At the SevenNet-l3i5 (machine-learned potential) level, Na2TaNbO6 (Pmm2, orthorhombic) shows a cell volume per atom of 12.9 Å³ per atom. At the DFT-PBEsol level, Mg2Zn2S3Se (P3m1) (+0.8% biaxial strain in the (10-10) plane) shows a cell volume per atom of 21.7 Å³ per atom. As measured, ZrB2 (P6/mmm) has a volume of 10.18 Å³/atom (diffraction). At the PET-MAD-S 1.6 (machine-learned potential) level, AlB2-type zirconium diboride shows a cell volume per atom of 10.3 Å³ per atom. According to HSE06@PBE, Mg3ZnCd2S3Se3 (Cm, monoclinic) has a calculated bandgap energy of 2.65 eV. At the MS2 level, PZO (I4/m, tetragonal) (on the lattice of PbTiO3) shows a conduction-band effective mass of 0.33 m_e. According to PET-OMat-S+D3(BJ) (machine-learned potential), Sc2AlInN4 (Pmm2) has a cell volume per atom of 10.9 Å³ per atom. According to RPBE, face-centered cubic tantalum metal has an average DOS within approximately ±0.2 eV of the Fermi level of 1.158 states/eV per atom and a ⟨vF⟩ of 5.842 10⁵ m/s. According to DFT-PBEsol, Cs2SnCdBr3Cl3 (Pmmm, orthorhombic) (on the lattice of Cs2SnGeBr3Cl3) has an average DOS within approximately ±0.2 eV of the Fermi level of 0.022 states/eV per atom. According to PBE+D3, Na3HI2 (P4/mmm, tetragonal) has a ΔEf of -0.97 eV/atom. At the PBE+D3(BJ) level, WMoS4 (Cm, monoclinic) (-1.2% biaxial strain in the (100) plane) (remark: doubtful) shows a conduction-band effective mass of 0.53 m_e. According to PET-OMat-S (machine-learned potential), InGa3Al2N6 (Cm) has a bulk modulus B0 of 166 GPa. According to DFT (LDA), A15 V3Pt (Pm-3n) has an average DOS within approximately ±0.2 eV of the Fermi level of 1.411 states/eV per atom.